With r2SCAN+rVV10, we obtain for Nd2MoTe4O14 in No. 2 a B0 of 48 GPa. With optB86b-vdW, we obtain for InAsTe3 in P21/m an exfoliation energy (E_exf) of 24.0 meV Å⁻², an IP of the freestanding monolayer of 5.13 eV, a 2D magnetization M2D of a freestanding layer of 0 μB per nm², a computed bandgap difference ΔEg (isolated layer minus bulk crystal) of 0.00 eV and a vacuum level difference across the freestanding monolayer of 0.00 eV. Experiment gives SrH2 (Pnma) a formation enthalpy of -180.3 kJ/mol, or -0.6229 eV/atom (298 K). Calculations on cotunnite-type strontium hydride with r2SCAN+rVV10 yield an E_f of -0.69 eV/atom. Measurements on Hf4CuSi4 (C2/m) find a volume of 16.43 Å³/atom (296 K, diffraction). With the RPA on the volume (on r2SCAN's orbitals), we obtain for Hf4CuSi4 in No. 12 a RPA equilibrium volume of 16.29 A^3/atom. Calculations on hexagonal cesium magnesium chloride with r2SCAN+U yield an atomic volume of 28.6 A^3/atom. With r²SCAN, we obtain for PaPd2Sn in Fm-3m (remark: with spin-orbit coupling) a formation energy ΔEcp relative to the most competing phases of 42 meV per atom. With r²SCAN, we obtain for the (010) Er4CuS3 surface in No. 65 a γ_surf of 0.84 J/m². Calculations on PtVO4 in I41md with HSE yield a HSE06 bulk modulus of 278 GPa, a HSE06 shear modulus G of 119 GPa and a Young's modulus calculated with HSE06 of 313 GPa. With HSEsol, we obtain for CuV2O6 in P-1 an E_f of -2.06 eV/atom. With the RPA on formation and cohesion (on r2SCAN's orbitals), we obtain for Ti5Bi4 in No. 87 a RPA cohesive energy of 3.86 eV/atom. Calculations on SrInF5 in No. 15 with r²SCAN yield a total magnetic moment per atom of 0.00 μ_B/atom. Calculations on BaSr2O3 in No. 71 with r²SCAN yield a D_calc of 5.34 g cm⁻³ and a formation energy ΔEcp relative to the most competing phases of 31 meV per atom. Calculations on CuZn2AlSe4 in No. 121 with r²SCAN yield an atomic volume of 22.2 A^3/atom. With r²SCAN, we obtain for Mn3B in No. 63 an E_f of -0.22 eV/atom. Calculations on ThAgPO in No. 129 with r²SCAN yield a D_calc of 9.20 g cm⁻³, a formation energy ΔEcp relative to the most competing phases of -11 meV per atom and a cohesive energy of the solid of 5.82 eV/atom. Calculations on PtIn2 in No. 225 with revTPSS yield an E_f of -0.43 eV/atom. Calculations on the (010) surface of Rb2MoS4 in Pnma with r2SCAN+rVV10 yield a γ_surf of 0.26 J/m². With r²SCAN, we obtain for the (110) surface of TlSe-type InGaSe2 in I4/mcm an ionization potential (IP) of 4.79 eV. With r2SCAN+rVV10, we obtain for LaZn2PN4 in I-42m a shear modulus of elasticity of 82 GPa and an E of 213 GPa. With r²SCAN, we obtain for V6SnSi in Pm-3 a B0 of 186 GPa. Calculations on CuCrZrSe4 in No. 74 with r²SCAN yield a maximum local moment m_max of 2.95 μ_B, a magnetization of 0.00 T and an energy by which FM order is favored over the best competing order of -10 meV per magnetic atom. With r²SCAN, we obtain for MgFePt6 in No. 123 a magnetic moment increase Δμ/μ under 1% tensile volumetric strain of 0.78 %. With r2SCAN+rVV10, we obtain for tantalum tetratelluride (TaTe4) in No. 124 a total magnetic moment per atom of 0.00 μ_B/atom. Calculations on ScCo4Ge6 in I-42m with r²SCAN yield a shear modulus of elasticity of 66 GPa and an E of 171 GPa.